DFT results

We ran SevenNet-0 (machine-learned potential) on orthorhombic Sc4S (space group Cmce) (remark: without LO-TO splitting) and found that its top optical phonon is 290 cm⁻¹. When cubic SrHfGe2O6 (space group F-43m) (on the lattice of SrHfPb2O6) is calculated with DFT-HSE06 (remark: doubtful), the hole mass (harmonic mean over directions) is 1.421 m_e. We ran MACE-MPA-0 (machine-learned potential) on HfSi3C4 (space group Amm2) (remark: without LO-TO splitting) and found that its top optical phonon is 762 cm⁻¹. We ran DFT-PBEsol on triclinic FeRh2S4 (space group P-1) and found that its energy of formation is -0.5 eV per atom. When trigonal SnTeSe (space group P-3m1) is calculated with DFT (LDA), the density of states within about 0.4 eV of the Fermi level is 0.516 states/eV per atom. We ran DFT-PBEsol on Hf6ZnBi2 (space group P-62m) and found that its elastic constant C33 is 160.0 GPa, its elastic constant C44 is 71.58 GPa, its Poisson's ratio (Hill average) is 0.282, its longitudinal speed of sound in a polycrystal is 3.829 km/s, its transverse speed of sound in a polycrystal is 2.111 km/s and its elastic Debye temperature is 252.5 K. When Zn5SeTe4 (space group I-4m2) is calculated with DFT-r2SCAN, the energy of formation is -0.6 eV per atom. When trigonal HfTaSe4 (space group P-3m1) is calculated with rVV10 (remark: without LO-TO splitting), the top optical phonon is 237 cm⁻¹. When VCdBr4 (space group C2/m) (spins 120° spiral) is calculated with DFT (LDA), the net moment is 0.0 μB per atom. When monoclinic ordered Hf0.5Zr0.25Ti0.25N (space group C2/m) (+3% biaxial strain in the (100) plane, other dimensions held) is calculated with DFT-r2SCAN, the density of states within about 0.2 eV of the Fermi level is 0.392 states/eV per atom, the energy relative to the unstrained cell is 36.99 meV/atom and the mean in-plane stress, positive in tension is 16.87 GPa. When orthorhombic V3Pt5 (space group Cmmm) is calculated with DFT-HSE06 (remark: doubtful: it includes the strain energy of another functional's geometry), the energy of formation is -0.6 eV per atom. When tetragonal NiFe (space group P4/nmm) is calculated with DFT (LDA), the density of states within about 0.2 eV of the Fermi level is 0.997 states/eV per atom, the mean Fermi velocity is 2.869 10⁵ m/s, the spin polarisation near the Fermi level is -13.98 % and the largest spin moment on one atom is 2.339 μB. When Fe0.5Ni0.5 (alloy, Fm-3m) is measured, the ordered moment is 2.6 μB (for Fe, neutron diffraction and magnetometry). We ran DFT-PBEsol on LuZnSn2 (space group P4/nmm) and found that its energy of formation is -0.4 eV per atom. When monoclinic Li3VO4 (space group P2/c) is calculated with WC (remark: doubtful: it includes the strain energy of another functional's geometry), the energy of formation is -2.4 eV per atom. When MoCo3SiGe3 (space group P1) (at 2.5 GPa) is calculated with DFT-r2SCAN, the longest distance from Mo to its first shell of neighbours is 2.894 Å and the change in volume is -1.383 %. When In2Au4SbBi (space group Cmme) is calculated with PET-MAD-S 1.6 (machine-learned potential), the energy of formation is -0.1 eV per atom. We ran DFT-HSE06 on LuCr2AlO6 (space group R3) and found that its shear modulus (Hill average) is 108.7 GPa, its Young's modulus (Hill average) is 279.2 GPa, its elastic constant C11 is 374.4 GPa, its elastic constant C12 is 171.4 GPa, its elastic constant C13 is 138.3 GPa and its elastic constant C33 is 314.3 GPa. We ran DFT-PBEsol on UGa3 (space group Pm-3m) and found that its density of states within about 0.4 eV of the Fermi level is 1.220 states/eV per atom and its largest spin moment on one atom is 1.915 μB. Experiment gives it an ordered moment of 0.72 μB (Cu3Au type, for U, 4.2 K, neutron diffraction). When rhombohedral Ti4Ir2Co (space group R-3m) is calculated with DFT-r2SCAN, the density of states within about 0.2 eV of the Fermi level is 0.672 states/eV per atom, the spin polarisation near the Fermi level is 33.55 % and the largest spin moment on one atom is 1.452 μB. We ran DFT-r2SCAN on tetragonal URuSb2 (space group P4/nmm) (remark: doubtful) and found that its volume is 23 Å³ per atom. When orthorhombic La2AlSi2 (space group Immm) is calculated with DFT-r2SCAN, the density of states within about 0.2 eV of the Fermi level is 0.653 states/eV per atom, the shear modulus (Hill average) is 48.56 GPa, the Young's modulus (Hill average) is 119.1 GPa, the Poisson's ratio (Hill average) is 0.227, the longitudinal speed of sound in a polycrystal is 5.199 km/s and the transverse speed of sound in a polycrystal is 3.091 km/s. When orthorhombic FeCo2B (space group Pnma) (+1% biaxial strain in the (100) plane, other dimensions held) is calculated with MACE-MPA-0 (machine-learned potential), the energy relative to the unstrained cell is 3.008 meV/atom and the mean in-plane stress, positive in tension is 4.944 GPa. We ran PBEsol+DMFT on orthorhombic Mn4PdFe (space group Amm2) and found that its largest lasting moment of a d shell in the paramagnet is 0.954 μB, its largest instantaneous moment of a d shell is 2.296 μB and its mass enhancement of the quasiparticles is 1.871. We ran HLE16 on CuMoO4 (space group Cmcm) and found that its largest spin moment on one atom is 0.496 μB. We ran PET-OMAD-S (machine-learned potential) on tetragonal ordered LaPd2Ga0.5Al1.5 (space group P-4m2) (-3.6% uniaxial strain along [001]) and found that its energy relative to the unstrained cell is 0.955 meV/atom and its uniaxial stress, positive in tension is -0.743 GPa. We ran evGW@r²SCAN on B-Ta2O5 (space group C2/c) (-1% biaxial strain in the (100) plane) and found that its calculated smallest direct gap is 5.521 eV. In the lab, unstrained Ta2O5 (Amm2) shows a band gap of 4.0 eV (powder, diffuse reflectance). When Nb3Ir2 (space group P4/mmm) is calculated with PET-OMAD-S (machine-learned potential), the volume is 16 Å³ per atom. When rhombohedral Hf7Co6 (space group R-3m) (on the lattice of Nb7Co6) is calculated with r²SCAN+rVV10, the calculated band gap is 0.0 eV. We ran DFT (LDA) on orthorhombic ordered MoS0.5Se1.5 (space group Pmm2) (remark: doubtful: it includes the strain energy of another functional's geometry) and found that its energy relative to the P21/m order is 0.967 meV/atom. When orthorhombic Ca2PN3 (space group Cmce) is calculated with PBEsol+D3(BJ) (remark: doubtful: it includes the strain energy of another functional's geometry), the energy of formation is -1.6 eV per atom. We ran DFT-PBEsol on MnSb2O6 (space group P42/mnm) (remark: not the ground state) and found that its net moment is 0.5 μB per atom. Measurements on MnSb2O6 (trigonal chiral layered, P321) find a saturation moment per atom of 0.5444 μB (powder, in a saturating field, 2.4 K, pulsed-field magnetisation). We ran r²SCAN+rVV10 on W2TiMoTe8 (space group P3m1) (+1.6% uniaxial strain along [1-100]) and found that its volume is 27 Å³ per atom.